DFT (PBEsol) gives TiCoIrAl in P4222 a net magnetization of 0.23 μ_B/atom.
PET-OMAD-S (machine-learned potential) gives HfV2SiC4 in P3m1, No. 156 a ΔEf of -0.01 eV atom⁻¹.
SevenNet-0 (machine-learned potential) gives Zn5In2O8 in I-4m2, No. 119 a ΔEf of -1.38 eV atom⁻¹.
OFR2 predicts that Mg3LiAg2 in P4/mmm has a mean atomic volume of 18.0 Å^3/atom.
HSE06+D3 gives C6H14Cl4CoSb2 in P21/c, No. 14 a largest local magnetic moment (spin contribution) of 2.648 μB.
GAM predicts that MoWCo3 in Cc, No. 9 has a density of states within about 0.2 eV of the Fermi energy of 1.012 states/eV per atom.
CAM-B3LYP gives Zn4O3Se in I-42m, No. 121 a calculated band-gap energy of 4.72 eV.
PBEsol+DMFT gives Zr3Fe2Cu in P4/mmm a maximum PM-phase persistent d-shell moment of 0.366 μB, a largest unscreened (instantaneous) d-shell local moment of 1.738 μB and a quasiparticle mass renormalization of 1.307.
HISS predicts that hcp argon in P63/mmc, No. 194 has a calculated band-gap energy of 11.08 eV. As measured, Ar (Fm-3m) has a band gap of 14.16 eV (limit of the j=3/2 exciton series).
r2SCAN+D3(BJ) predicts that YRu2Cd3 in P6/mmm, No. 191 (at p = 10 GPa) has a mean atomic volume of 18.2 Å^3/atom.
TASK gives Hf2ZrSn2S10 in P-3m1, No. 164 a directionally averaged hole effective mass (harmonic mean) of 1.240 m0.
r2SCAN meta-GGA gives CaPt2As in I-42d, No. 122 a density of states within about 0.2 eV of the Fermi energy of 0.361 states/eV per atom.
HSE06 hybrid DFT gives MgSnS2 in Pmm2, No. 25 a calculated band-gap energy of 0.39 eV.
AM05 predicts that chalcopyrite silver aluminium sulfide (ε_biax = +2% in the (100) plane) has a mean atomic volume of 21.1 Å^3/atom. As measured, unstrained AgAlS2 (I-42d) has a volume of 20.80 Å³/atom (diffraction).
r2SCAN+rVV10 predicts that a 2D sheet of ordered MoSSe0.5Te0.5 (biaxially strained in plane by +0.8%) (remark: doubtful) has a CBM depth below vacuum of 4.46 eV.
HSE06 hybrid DFT gives C-type lutetium pyrosilicate (under +2.25% shear between [001] and [010]) a conduction-band effective mass of 0.47 m0.
PET-OMAD-S (machine-learned potential) predicts that Hf2NbVO8F2 in Cm, No. 8 has a mean atomic volume of 16.8 Å^3/atom.
GW (G0W0@r2SCAN) predicts that potassium hexachlorocadmate (K4CdCl6) in R-3c, No. 167 (ε_biax = -3% in the (0001) plane) has a calculated smallest valence-to-conduction band gap at the same k-point of 6.944 eV.
DFT (PBEsol) gives manganese monogermanide (MnGe) in P213, No. 198 (uniaxial strain ∥ [001]: +3%) a density ρ of 8.129 g/cm3, a mean nearest-neighbour distance of 2.395 Å, a min. Ge–1NN distance of 2.395 Å, a distance from germanium to the furthest atom in its first coordination sphere of 2.949 Å and an average transverse strain of -0.655 %.
WC predicts that Pb4HgS5 in I4, No. 79 (remark: doubtful: it includes the strain energy of another functional's geometry) has a ΔEf of -0.44 eV atom⁻¹.
r2SCAN+rVV10 gives HfZr2VN4 in C2 (spins alternating (110) planes) (remark: doubtful: it includes the strain energy of another functional's geometry) a ΔE with respect to the FM-initialized state of -36.72 meV per V atom.
HSE06 hybrid DFT predicts that tetragonal rutile tin dioxide (ε_biax = +1.5% in the (100) plane) has a c-axis lattice parameter of 3.236 Å, a density ρ of 6.868 g/cm3, a mean nearest-neighbour distance of 2.059 Å, a min. Sn–1NN distance of 2.059 Å, a distance from tin to the furthest atom in its first coordination sphere of 2.074 Å and a strain component in the direction normal to (100) of -1.891 %. In experiments on unstrained SnO2 (P42/mnm), a = 4.72, c = 3.17 Å. In experiments on unstrained SnO2 (tetragonal, P42/mnm), the density is 6.85 g/cm³ (298 K).
SevenNet-l3i5 (machine-learned potential) gives Nb4V2Mo3 in P-3m1, No. 164 (ε_biax = +2% in the (0001) plane) a mean atomic volume of 16.6 Å^3/atom.
HSE06 hybrid DFT gives Fe3Ni2 in P4/mmm, No. 123 (remark: doubtful: it includes the strain energy of another functional's geometry) a ΔEf of -0.09 eV atom⁻¹.
PET-OMAD-S (machine-learned potential) gives Pd5SnGa in P4/mmm a lowest optical phonon frequency at Γ (imaginary shown as negative) of 90.75 1/cm.
r2SCAN meta-GGA predicts that strontium metaniobate (SrNb2O6) in P-31m, No. 162 (ε_biax = -1.6% in the (0001) plane) has a mean atomic volume of 14.2 Å^3/atom. When unstrained SrNb2O6 (P21/c) is measured, the volume is 13.18 Å³/atom (diffraction).
r2SCAN meta-GGA predicts that magnesium antimonate (MgSb2O6) in C2/m, No. 12 has a mean atomic volume of 12.3 Å^3/atom. Experimentally, MgSb2O6 (P42/mnm) has a volume of 10.97 Å³/atom (diffraction).
HSE06 hybrid DFT predicts that CaCu3O4 in Cmmm, No. 65 (uniaxial ε_[010] = -1.5%, ε⊥ = 0) (remark: doubtful) has a net magnetization of 0.12 μ_B/atom.
rVV10 predicts that B2 CoFe in Pm-3m, No. 221 has a net magnetization of 2.25 μ_B/atom. When it is measured, the saturation moment per atom is 2.5 μB (0 K).
r2SCAN meta-GGA gives Ti2W5 in C2/m (+0.8% uniaxial strain along [010]) a mean atomic volume of 16.0 Å^3/atom.
TASK gives Ba3SSe2 in P-3m1 (+2% biaxial strain in the (11-20) plane) a calculated smallest valence-to-conduction band gap at the same k-point of 3.619 eV.
r2SCAN meta-GGA gives ordered Ge0.1875Si0.8125 in R3m, No. 160 a ΔEf of 0.01 eV atom⁻¹.